Calculated properties

GGA-PBEsol predicts that Bi2Pd8PtNi (space group #12) (at a pressure of 6 GPa) has a near-Fermi-level density of states (DOS, window half-width ≈ 0.4 eV) of 0.843 states/eV per atom.

r²SCAN gives In2Ba (space group #74) a V/N of 33 A^3/atom.

r²SCAN gives PdK2O2 (space group #71) a highest Gamma-point phonon wavenumber of the calculated cell of 535.1 cm⁻¹.

r²SCAN gives ZnCd2STe2 (space group #119) a heat of formation of -0.6 eV atom⁻¹.

r²SCAN predicts that Mg2BaSeS2 (space group #71) has a length of lattice vector a of 4.135 Å, a unit cell dimension b of 5.275 Å, a lattice parameter c of 13.30 Å, a density of 3.765 g/cc, a mean NN distance of 2.657 Å and a minimum first-shell distance around S of 2.496 Å.

r²SCAN predicts that ordered In0.5Al0.5P0.5As0.5 (space group #25) (lattice fixed to that of InGaPAs) (remark: without LO-TO splitting) has a highest optical phonon frequency at Γ of 415 cm⁻¹.

HSE predicts that Ag4Mg2La (space group #139) has a theoretical bandgap of 0.0 eV.

HSE predicts that Ga2Al3InN6 (space group #8) has a theoretical bandgap of 3.7 eV.

r²SCAN predicts that ordered In0.25Al0.75P (space group #25) has a highest Gamma-point phonon wavenumber of the calculated cell of 443.4 cm⁻¹.

HSE predicts that TaMg2N3 (space group #15) has a CBM effective mass of 0.58 mₑ.

r²SCAN predicts that GeSi7C8 (space group F-43m) has a theoretical smallest direct gap of 1.791 eV.

GAM predicts that Ge2S3 (space group #148) has a theoretical bandgap of 0.5 eV.

OFR2 predicts that La5YO9 (space group P31m) has a hole effective mass (harmonic mean over directions) of 2.451 mₑ.

SOGGA11-X gives AgYO2 (space group #194) (at a pressure of 16 GPa) a theoretical bandgap of 6.2 eV.

DSH predicts that cubic CaF2 has a theoretical bandgap of 12.9 eV. When CaF2 (Fm-3m) is measured, the band gap is 12.0 eV (approximate value).

HSE predicts that Zn2STe (space group R3m) has a theoretical bandgap of 1.3 eV. In experiments on ZnS0.5Te0.5 (alloy), the band gap is 2.36 eV.

GGA-PBEsol predicts that AuS2Cl (space group #20) (remark: doubtful: it includes the strain energy of another functional's geometry) has a heat of formation of -0.2 eV atom⁻¹.

HISS gives Al4Ga2N3As3 (space group #8) (uniaxial [100] strain of -0.8%) (remark: doubtful) a theoretical bandgap of 0.6 eV.

GGA-PBEsol gives PdMgSrGe2 (space group #119) a softest optical mode frequency at q = 0 (negative if unstable) of 87.79 cm⁻¹, a ρ_ph(300 K) in the ab plane of 15.78 μΩ-cm, a 300 K lattice-scattering resistivity along c of 17.79 μΩ-cm, an electron-phonon mass enhancement parameter λ of 0.265 and an electronic mean free path ℓ at 300 K of 11.95 nm.

GGA-PBEsol gives ordered PbSe0.5Te0.5 (space group #166) (biaxially strained by +3% in the (0001) plane) a total energy per atom referenced to zero strain of 11.00 meV/atom and an average in-plane stress (σ_xx + σ_yy)/2 (tensile > 0) of 1.858 GPa.

r²SCAN+rVV10 gives Nb3Ni2 (space group I4/mmm) (on the lattice of Nb3Pd2) a near-Fermi-level density of states (DOS, window half-width ≈ 0.2 eV) of 0.996 states/eV per atom.

DSH gives Al2ScN3 (space group #187) (+1.5% strain along [1-100], no Poisson relaxation) a theoretical smallest direct gap of 3.939 eV.

r²SCAN predicts that ordered Hf0.5Zr0.5Cu (space group #99) (lattice fixed to that of HfZrAg2) has a basal-plane ρλ of 10.98 10⁻¹⁶ Ω m² and an out-of-plane (c-axis) ρλ product of 21.07 10⁻¹⁶ Ω m².

HISS+SOC predicts that Pb5CdS2Se4 (space group #1) (lattice fixed to that of CdHg5S2Se4) has a theoretical bandgap of 0.6 eV.

LDA gives CsRbIn2O4 (space group I-4) a heat of formation of -1.7 eV atom⁻¹.

GGA-PBEsol gives ordered LaZnGe0.5Sn0.5 (space group #38) a length of lattice vector a of 8.671 Å, a unit cell dimension b of 4.366 Å, a lattice parameter c of 7.569 Å, a density of 6.953 g/cc, a mean NN distance of 2.775 Å and an average bond length from Sn to its 3 closest atoms of 2.522 Å.

GGA-PBEsol predicts that chalcopyrite CuInS2 (space group I-42d) (+1% biaxial strain in the (001) plane) has a V/N of 21 A^3/atom. As measured, unstrained CuInS2 (I-42d) has a volume of 21.22 Å³/atom (diffraction).

LDA predicts that ordered ZnSi0.5Ge0.5P0.5As1.5 (space group #1) (remark: doubtful: it includes the strain energy of another functional's geometry) has a heat of formation of -0.2 eV atom⁻¹.

mBEEF gives VIrSi (space group F-43m) a theoretical bandgap of 0.5 eV.

GGA-PBEsol predicts that Nb2Ge3 (space group I4/mmm) (on the lattice of W2Ge3) has an out-of-plane (c-axis) ρλ product of 11.30 10⁻¹⁶ Ω m².

r²SCAN predicts that LuKO2 (space group #194) (+4.5% shear deformation between [1-100] and [11-20]) has a softest optical mode frequency at q = 0 (negative if unstable) of 41.47 cm⁻¹.

r²SCAN gives Zn6Zr (space group #225) a theoretical bandgap of 0.0 eV.